When In3AgY3Ge2 (#157) is calculated with GGA-PBEsol, the electronic density of states near the Fermi level (within about 0.4 eV) is 0.455 states/eV per atom.
When Ni_Pt in AgPt4La (#216) (1 in 16) is calculated with r2SCAN+rVV10, the electronic density of states near the Fermi level (within about 0.4 eV) is 0.579 states/eV per atom.
When Sc4RuIr3 (I4/mmm) is calculated with r²SCAN, the electronic density of states near the Fermi level (within about 0.4 eV) is 0.285 states/eV per atom.
When neutral V_Zr (site 2 of 3) in NiTi4Zr3Si8 (#6) (32-atom cell) is calculated with GGA-PBEsol, the electronic density of states near the Fermi level (within about 0.4 eV) is 0.507 states/eV per atom.
We ran GFN1-xTB (tight binding) on neutral Ag_Cu (site 1 of 2) in Cu2AgI4 (#82) (35-atom cell) and found that its electronic density of states near the Fermi level (within about 0.4 eV) is 1.347 states/eV per atom.
We ran HSEsol+SOC on Pt substituting for Al in AlB2 (P6/mmm) (1 in 24) and found that its electronic density of states near the Fermi level (within about 0.4 eV) is 0.114 states/eV per atom.
We ran BEEF-vdW on In_V in A15 PdV3 (1 in 24) and found that its electronic density of states near the Fermi level (within about 0.4 eV) is 1.271 states/eV per atom.
When CoFeCuGe2 (#51) is calculated with r²SCAN, the electronic density of states near the Fermi level (within about 0.4 eV) is 0.565 states/eV per atom, the νH is 0.272, the polycrystalline P-wave velocity is 6.121 km/s, the polycrystalline transverse sound velocity is 3.427 km/s and the Debye temperature ΘD from the average sound velocity is 488.8 K.
When neutral Se_Pd (next to 6 Se) in Pd3Se4 (#166) (28-atom cell) is calculated with HSE03, the electronic density of states near the Fermi level (within about 0.4 eV) is 0.363 states/eV per atom.
We ran r2SCAN+rVV10 on Hf5Te8 (#12) and found that its electronic density of states near the Fermi level (within about 0.4 eV) is 0.450 states/eV per atom.
We ran GGA-PBEsol on Ti6IrCu (Pm-3) and found that its electronic density of states near the Fermi level (within about 0.4 eV) is 1.301 states/eV per atom.
We ran r²SCAN on neutral N_i in Hf2ScBa3O9 (#164) (30-atom cell) (remark: doubtful: the average over energy may be far from the value at the Fermi level itself, and can even change the other way) and found that its electronic density of states near the Fermi level (within about 0.4 eV) is 0.091 states/eV per atom.
Experimentally, CrB2 (P6/mmm) has an ordered moment of 0.5 μB (hexagonal C32 (AlB2-type), single crystal, for Cr, neutron scattering). When AlB2-type CrB2 is calculated with optPBE-vdW, the electronic density of states near the Fermi level (within about 0.4 eV) is 0.700 states/eV per atom, the spin polarisation in the vicinity of the Fermi level is 42.62 % and the largest local magnetic moment (spin contribution) is 1.265 μB.
When Co4MoNb (#164) is calculated with GGA-PBEsol, the electronic density of states near the Fermi level (within about 0.4 eV) is 1.527 states/eV per atom, the spin polarisation in the vicinity of the Fermi level is -2.47 %, the GH is 118.9 GPa, the Young's modulus (Voigt–Reuss–Hill average) is 310.8 GPa, the elastic tensor component C11 is 457.6 GPa and the elastic tensor component C12 is 170.9 GPa.
We ran r2SCAN+SOC on Au_Ag in AgSrSi (#119) (1 in 10) and found that its electronic density of states near the Fermi level (within about 0.4 eV) is 0.512 states/eV per atom.
When Pt substituting for Pd in V5Pd (C2/m) (1 in 4) is calculated with GGA-PBEsol, the electronic density of states near the Fermi level (within about 0.4 eV) is 1.008 states/eV per atom.
When ZnSc3O (#176) is calculated with optB88-vdW, the electronic density of states near the Fermi level (within about 0.4 eV) is 0.857 states/eV per atom.
When neutral Ga_Sn in SnAl3Ga2Ba5 (#187) (44-atom cell) is calculated with r2SCAN+SOC (remark: doubtful), the electronic density of states near the Fermi level (within about 0.4 eV) is 0.440 states/eV per atom.
When Ag_Ni in NiP2 (#58) (25% Ag) is calculated with r2SCAN+rVV10, the electronic density of states near the Fermi level (within about 0.4 eV) is 0.338 states/eV per atom.
We ran GGA-PBEsol on Pt3Co13 (#187) and found that its electronic density of states near the Fermi level (within about 0.4 eV) is 1.038 states/eV per atom, its spin polarisation in the vicinity of the Fermi level is -55.05 % and its largest local magnetic moment (spin contribution) is 1.765 μB.
When Al3Cu3Pt4 (#156) is calculated with r2SCAN+SOC, the electronic density of states near the Fermi level (within about 0.4 eV) is 0.344 states/eV per atom.
We ran HSE on neutral Zr_i in ZrHf3Mg3 (#176) (28-atom cell) and found that its electronic density of states near the Fermi level (within about 0.4 eV) is 0.551 states/eV per atom.
When Ta substituting for Mo in Ti2WMoC3 (P1) (1 in 4) is calculated with GGA-PBEsol, the electronic density of states near the Fermi level (within about 0.4 eV) is 0.358 states/eV per atom.
We ran HISS on Fe2CoAl4 (I4/mmm) (remark: doubtful: the average over energy may be far from the value at the Fermi level itself, and can even change the other way) and found that its electronic density of states near the Fermi level (within about 0.4 eV) is 0.271 states/eV per atom.
When neutral C_i in Ir3Ti4 (#176) (28-atom cell) is calculated with LDA, the electronic density of states near the Fermi level (within about 0.4 eV) is 0.756 states/eV per atom.
We ran GGA-PBEsol on Te_S in AgPS (#62) (1 in 8) and found that its electronic density of states near the Fermi level (within about 0.4 eV) is 0.114 states/eV per atom.
We ran HSE on Sn_Al in AlCu3Ti2 (#194) (1 in 6) and found that its electronic density of states near the Fermi level (within about 0.4 eV) is 0.391 states/eV per atom, its spin polarisation in the vicinity of the Fermi level is -3.22 %, its cell spin magnetic moment is 20.92 μB and its largest local magnetic moment (spin contribution) is 1.394 μB.
When neutral N_i in Ga3InZn4La2 (#115) (30-atom cell) is calculated with BEEF-vdW, the electronic density of states near the Fermi level (within about 0.4 eV) is 0.333 states/eV per atom.
We ran LDA on neutral N_i in ordered W0.5Mo1.5N (#115) (24-atom cell) and found that its electronic density of states near the Fermi level (within about 0.4 eV) is 0.558 states/eV per atom.
We ran LDA on Ni4MnSi4Ge2 (#5) and found that its electronic density of states near the Fermi level (within about 0.4 eV) is 0.446 states/eV per atom, its spin polarisation in the vicinity of the Fermi level is -17.15 % and its largest local magnetic moment (spin contribution) is 3.412 μB.
When neutral V_W (site 3 of 3) in W3Si5C8 (#8) (32-atom cell) is calculated with optB86b-vdW, the electronic density of states near the Fermi level (within about 0.4 eV) is 0.182 states/eV per atom.
When AlGaFe3 (#166) is calculated with GGA-PBEsol, the electronic density of states near the Fermi level (within about 0.4 eV) is 0.749 states/eV per atom, the spin polarisation in the vicinity of the Fermi level is -22.23 %, the elastic tensor component C11 is 255.4 GPa, the elastic tensor component C12 is 141.5 GPa, the elastic tensor component C13 is 45.00 GPa and the elastic tensor component C33 is 217.5 GPa.